DFT results

1. Hg6S2SeTe3 (space group Cm): LDA theoretical density 8.100 g/cm³, ⟨d_NN⟩ 2.616 Å, a 16.17 Å, b 4.375 Å, c lattice constant 10.41 Å, interaxial angle β in the conventional cell 105.7 °
2. CdCu2O3 (space group Cm): PBE theoretical density 6.111 g/cm³, ⟨d_NN⟩ 1.992 Å, a 12.73 Å, b 3.402 Å, c lattice constant 7.432 Å, interaxial angle β in the conventional cell 103.8 °
3. Hg3Sb (space group Pmmm): PBEsol theoretical density 12.30 g/cm³, ⟨d_NN⟩ 3.171 Å, a 3.171 Å, b 5.524 Å, c lattice constant 5.575 Å, average Hg-site bond length (12 nearest neighbors) 3.313 Å
4. body-centered cubic Ta: PBEsol theoretical density 17.04 g/cm³, ⟨d_NN⟩ 2.840 Å, a 3.279 Å, average Ta-site bond length (8 nearest neighbors) 2.840 Å [measured: density = 16.6 g/cm³ (bulk), a = 3.3 Å (cubic)]
5. Zr3SiO8 (space group Immm): r2SCAN theoretical density 5.160 g/cm³, ⟨d_NN⟩ 1.917 Å, a 6.264 Å, b 6.608 Å, c lattice constant 6.683 Å, average Zr-site bond length (6 nearest neighbors) 2.098 Å
6. rock salt HfC (space group Fm-3m), +2% axial strain in the [001] direction: PBE theoretical density 12.44 g/cm³, ⟨d_NN⟩ 2.316 Å, shortest bond length from Hf to its first coordination sphere 2.316 Å, longest Hf–X distance (X = first-shell neighbor) 2.370 Å, mean lateral strain ε_lat -0.324 % [measured: unstrained HfC (fcc, Fm-3m): density = 12.3 g/cm³]
7. RuCuAl2 (space group P4/mmm): LDA theoretical density 7.102 g/cm³, ⟨d_NN⟩ 2.544 Å, a 3.021 Å, c lattice constant 5.601 Å, average Cu-site bond length (14 nearest neighbors) 2.734 Å
8. Pb2CO2 (space group I-4m2): PBE+D3(BJ) theoretical density 9.203 g/cm³, ⟨d_NN⟩ 2.169 Å, a 3.690 Å, average Pb-site bond length (4 nearest neighbors) 2.209 Å
9. HfZrNb2O8 (space group P422): PBE theoretical density 7.231 g/cm³, ⟨d_NN⟩ 2.015 Å, a 5.134 Å, c lattice constant 5.084 Å, average Nb-site bond length (4 nearest neighbors) 1.976 Å
10. CoAuSi2As2 (space group R3m): PBEsol theoretical density 7.732 g/cm³, ⟨d_NN⟩ 2.423 Å, a 3.982 Å, c lattice constant 21.68 Å
11. BiCl (space group C2/m): r²SCAN+D3(BJ) theoretical density 6.462 g/cm³, ⟨d_NN⟩ 2.831 Å, a 12.79 Å, b 4.167 Å, c lattice constant 9.995 Å, interaxial angle β in the conventional cell 109.4 °
12. MgCdZnSe3 (space group P3m1): PBE theoretical density 4.546 g/cm³, ⟨d_NN⟩ 2.555 Å, a 4.223 Å, c lattice constant 20.77 Å, average Se-site bond length (4 nearest neighbors) 2.591 Å
13. MnNiS2 (space group R-3m): PBEsol (remark: doubtful) theoretical density 5.260 g/cm³, ⟨d_NN⟩ 2.392 Å, a 3.424 Å, c lattice constant 16.59 Å, average S-site bond length (6 nearest neighbors) 2.413 Å
14. B2 MnPd, +2% axial strain in the [001] direction: PBEsol theoretical density 9.530 g/cm³, ⟨d_NN⟩ 2.634 Å, shortest bond length from Pd to its first coordination sphere 2.634 Å, longest Pd–X distance (X = first-shell neighbor) 2.634 Å, mean lateral strain ε_lat -1.437 %
15. AlAs, biaxial ε_∥ = +0.75%, (001) plane: PBEsol theoretical density 3.665 g/cm³, ⟨d_NN⟩ 2.466 Å, shortest bond length from Al to its first coordination sphere 2.466 Å, longest Al–X distance (X = first-shell neighbor) 2.466 Å, ε_⊥ (normal to the (001) plane) -0.766 % [measured: unstrained AlAs (cubic, F-43m): density = 3.76 g/cm³ (300 K)]
16. Sn3O (space group P312): PBEsol theoretical density 6.925 g/cm³, ⟨d_NN⟩ 2.490 Å, a 6.142 Å, c lattice constant 16.39 Å, average Sn-site bond length (2 nearest neighbors) 2.591 Å
17. PtAl (space group P-6m2): PBEsol theoretical density 12.47 g/cm³, ⟨d_NN⟩ 2.605 Å, a 2.940 Å, c lattice constant 3.951 Å, average Pt-site bond length (12 nearest neighbors) 2.772 Å [measured: PtAl (P213): density = 12.8 g/cm³ (X-ray)]
18. YAuCu4 (space group F-43m), biaxial ε_∥ = +4.5%, (001) plane: PBE theoretical density 9.427 g/cm³, ⟨d_NN⟩ 2.625 Å, shortest bond length from Y to its first coordination sphere 2.925 Å, longest Y–X distance (X = first-shell neighbor) 3.143 Å, ε_⊥ (normal to the (001) plane) -4.556 %
19. A15 V3Al: PBEsol theoretical density 5.565 g/cm³, ⟨d_NN⟩ 2.446 Å, a 4.752 Å, average V-site bond length (14 nearest neighbors) 2.761 Å [measured: a = 4.829 Å (A15)]
20. W3Ta4 (space group R-3m): PBEsol theoretical density 17.56 g/cm³, ⟨d_NN⟩ 2.734 Å, a 3.027 Å, c lattice constant 45.59 Å, average Ta-site bond length (12 nearest neighbors) 2.927 Å
21. ScLuTa2O8 (space group P2): PBE theoretical density 7.979 g/cm³, ⟨d_NN⟩ 1.976 Å, a 4.919 Å, b 5.776 Å, c lattice constant 5.203 Å, interaxial angle β in the conventional cell 92.14 °
22. 6H-GeC, input structure in space group P63mc: PBE+D3(BJ) theoretical density 5.881 g/cm³, ⟨d_NN⟩ 1.979 Å, a 3.230 Å, c lattice constant 15.87 Å, shortest interatomic distance involving Ge 1.978 Å
23. cubic perovskite AlLaO3: r2SCAN theoretical density 6.539 g/cm³, ⟨d_NN⟩ 2.050 Å, a 3.787 Å, average La-site bond length (12 nearest neighbors) 2.678 Å [measured: a = 3.812 Å (diffraction); AlLaO3 (rhombohedral perovskite, R-3c): density = 6.51 g/cm³]
24. ZrOSe (space group I-4m2): PBEsol theoretical density 5.200 g/cm³, ⟨d_NN⟩ 2.284 Å, a 4.956 Å, c lattice constant 9.682 Å, average Se-site bond length (3 nearest neighbors) 2.517 Å